First-principles data

compound; symmetry; functional; volume [Å³/atom]; experimental value
Hf3Ni2Si2Ge2; Cm; r2SCAN+rVV10; 15.3; -
La2Cr2CSi2; I4/mmm; HSE06 hybrid DFT; 18.6; -
CoVO4; C2/m; DFT (PBEsol); 10.4; -
CoNi4; C2/m; r2SCAN meta-GGA; 10.6; -
indium tribromide; C2/m; BEEF-vdW; 35.2; volume 30.33 Å³/atom (diffraction)
Ti6Co7; R-3m; DFT (PBEsol); 12.5; -
Sr4Ca4MgAg3; P1; r2SCAN meta-GGA; 36.8; -
Cs2Zn7CdP2As4; Fmm2; N12; 22.4; -